First-principles data

Experiment gives unstrained UMn2Ge2 (I4/mmm) a saturation moment per atom of 1.23 μB (single crystal, pulsed-field magnetisation along the easy c axis). We ran HLE17 on UMn2Ge2 [I4/mmm] (+3.6% biaxial strain in the (001) plane) and found that its net magnetic moment μ is 2.10 μ_B/atom.
When Co₅PbGe [P4/mmm, tetragonal] is calculated with HSEsol, the net magnetic moment μ is 1.30 μ_B/atom.
We ran PBEsol on Re₄Fe₂PtNi₃ [P4mm, tetragonal] and found that its net magnetic moment μ is 0.43 μ_B/atom.
When LaCrO₄ (lanthanum chromate(V)) [C2/c, monoclinic] (on the lattice of LaMoO4) is calculated with vdW-DF2, the net magnetic moment μ is 0.17 μ_B/atom.
When MgMnCl₆ [P312, trigonal] is calculated with PBEsol, the net magnetic moment μ is 0.38 μ_B/atom.
Experiment gives BiFeO3 (perovskite) a saturation moment per atom of 0.01 μB (in a saturating field, 5 K, weak ferromagnetism of canted antiferromagnet, epitaxial film, SQUID magnetometry). When rhombohedral bismuth ferrite (-2% biaxial strain in the (11-20) plane) is calculated with PBEsol, the net magnetic moment μ is 0.00 μ_B/atom.
When Ru₆CoNi₃ [P4mm, tetragonal] (-2.4% biaxial strain in the (001) plane) is calculated with SOGGA (remark: doubtful), the net magnetic moment μ is 0.09 μ_B/atom.
When IrCo₃ [Pm3̄m, cubic] (on the lattice of IrPd3) is calculated with r²SCAN+SOC, the net magnetic moment μ is 1.80 μ_B/atom.
We ran r2SCAN on NdCuSi [P4/nmm, tetragonal] and found that its net magnetic moment μ is 1.08 μ_B/atom.
When Ba2MoWO6 [Fm-3m] is calculated with HSE06, the net magnetic moment μ is 0.20 μ_B/atom.
When Ba₃NbFe₂S₉ [P3̄m1, trigonal] is calculated with AM05, the net magnetic moment μ is 0.50 μ_B/atom.
When Co₄Ga [I4/m, tetragonal] (-3.6% biaxial strain in the (001) plane, other dimensions held) is calculated with PBEsol, the net magnetic moment μ is 0.95 μ_B/atom.
We ran PBEsol on Nb₃Co₃Cu₄ [P3m1, trigonal] and found that its net magnetic moment μ is 0.45 μ_B/atom.
When Ti₃CrC₄ [Cmmm, orthorhombic] is calculated with r2SCAN, the net magnetic moment μ is 0.22 μ_B/atom.
We ran v2-sregTM on TiIrO₃ [R3̄m, rhombohedral] and found that its net magnetic moment μ is 0.17 μ_B/atom.
We ran r2SCAN on CrRh₃ [Pm3̄m, cubic] (+2% biaxial strain in the (001) plane) and found that its net magnetic moment μ is 0.45 μ_B/atom.
We ran HSE06 on La2Er2In2O [I4/mmm] and found that its net magnetic moment μ is 0.86 μ_B/atom.
When Co₃Ni₃Cu₂ [Pmn2₁, orthorhombic] (+2.25% shear strain between [010] and [100]) is calculated with BEEF-vdW, the net magnetic moment μ is 0.82 μ_B/atom.
As measured, unstrained UAuSb2 (P4/nmm) has a saturation moment per atom of 0.2 μB (1.9 K, spontaneous magnetization). When UAuSb₂ [P4/nmm, tetragonal] (+3% biaxial strain in the (001) plane, other dimensions held) is calculated with r²SCAN+SOC, the net magnetic moment μ is 0.00 μ_B/atom.
We ran HSE06 on Na2MnSiSe4 [P-4] and found that its net magnetic moment μ is 0.00 μ_B/atom.
We ran HSE06+D3(BJ) on C32H22CuN8O4S4 [P1] (at 2 GPa) (remark: doubtful: the cell isn't fully relaxed) and found that its net magnetic moment μ is 0.01 μ_B/atom.
We ran PBEsol on Co₂InAg₃Cu₄ [Amm2, orthorhombic] and found that its net magnetic moment μ is 0.30 μ_B/atom.
We ran r²SCAN+rVV10 on MnC₁₈N₅H₁₆O₄ [P1̄, triclinic] (+1.5% uniaxial strain along [001]) and found that its net magnetic moment μ is 0.09 μ_B/atom.
When LaCeCu₂Ge₂ [P6̄m2, hexagonal] (on the lattice of LaCeCu2Si2) is calculated with r2SCAN, the net magnetic moment μ is 0.17 μ_B/atom.
We ran HSEsol on CuNi₅Zn₂ [I4/mmm, tetragonal] (on the lattice of CuNi5Al2) and found that its net magnetic moment μ is 0.27 μ_B/atom.
When MnFe₈Pd₂Ni [Pmm2, orthorhombic] (+2.4% uniaxial strain along [001]) is calculated with PBEsol (remark: doubtful), the net magnetic moment μ is 1.34 μ_B/atom.
We ran r²SCANh on Ag₂CoSnS₄ [I4̄, tetragonal] and found that its net magnetic moment μ is 0.00 μ_B/atom.
When Fe₅Ir₄ [I4/mmm, tetragonal] (+3.6% shear strain between [110] and [001]) is calculated with mBEEF (remark: not the ground state), the net magnetic moment μ is 1.50 μ_B/atom.
We ran rVV10 on V2TiReS8 [Pmm2] (Pmm2 order with 0% unlike pairs) and found that its net magnetic moment μ is 0.15 μ_B/atom.
We ran PBEsol on Ca₅MgIr₂O₁₂ [P1, triclinic] and found that its net magnetic moment μ is 0.30 μ_B/atom.
When Ca3FeRuSe8 [R3m] is calculated with r2SCAN, the net magnetic moment μ is 0.29 μ_B/atom.
When unstrained BaFeO3 (cubic perovskite, Pm-3m) is measured, the saturation moment per atom is 0.7 μB (powder, in a saturating field, magnetisation). We ran LDA on cubic perovskite BaFeO₃ (+2.4% uniaxial strain along [001], other dimensions held) and found that its net magnetic moment μ is 0.71 μ_B/atom.